First-principles data

crystal & space group & system & method & remark & calculated VBM–CBM gap [eV] & observed \\
\hline
InAl$_3$Ga$_2$N$_6$ (indium aluminum gallium nitride) & No. 8 & - & HSE06@PBE & - & 3.33 & - \\
ZnSnN2 & R3m & (11-20) surface, 6.8 Å film & PBE+D3(BJ) & - & 0.27 & - \\
Li$_2$NbO$_6$Sb(010) & No. 38 & 13.3 Å film & DFT-PBEsol & - & 1.67 & - \\
palladium diarsenide & No. 139 & nanosheet, 3 layers & rev-vdW-DF2 & - & 0.00 & - \\
B2PN & Cm & - & GFN1-xTB (tight binding) & - & 2.60 & - \\
CdRh2O4 & Fd-3m & - & PBEsol+U & - & 0.74 & - \\
Zn4S3Se & P3m1 & - & r2SCAN+D3(BJ)-ATM & - & 2.21 & - \\
CdZnSe$_2$ (cadmium zinc selenide) & No. 156 & (11-20) surface, 8.2 Å film & PBEsol+D3(BJ) & - & 1.72 & bulk CdZnSe2 (alloy, F-43m): band gap 2.1 eV (experimental value quoted from Adachi's 2009 compilation) \\
NbTiS$_4$ (niobium titanium sulfide) & No. 31 & - & TPSS & - & 0.00 & - \\
AuCu3-type Sn$_3$Y(111) & No. 221 & 13.4 Å film & PW91 & - & 0.00 & - \\
lanthanum aluminate(100) & No. 140 & 10.8 Å film & DFT-PBE & - & 3.77 & bulk LaAlO3 (perovskite, R-3c): band gap 5.6 eV \\
wurtzite aluminum antimonide(10-10) & - & 11.3 Å film & PBE0@PBE & - & 2.22 & bulk AlSb (zincblende, F-43m): band gap 1.62 eV \\
antimony sulfobromide & No. 62 & - & PBE0 & - & 3.00 & band gap 2.2 eV \\
rhombohedral aluminum carbide & No. 166 & - & DFT-PBEsol & - & 1.24 & band gap 2.3 eV (single crystal, optical absorption) \\
Ge$_2$Sb$_4$SeTe$_7$ & No. 8 & nanosheet, 2 layers & DFT (r2SCAN) & doubtful: so small a gap may close between the k-points & 0.02 & - \\
BGeLiO$_4$(100) & No. 82 & 4.5 Å film & DFT-PBE & - & 2.16 & - \\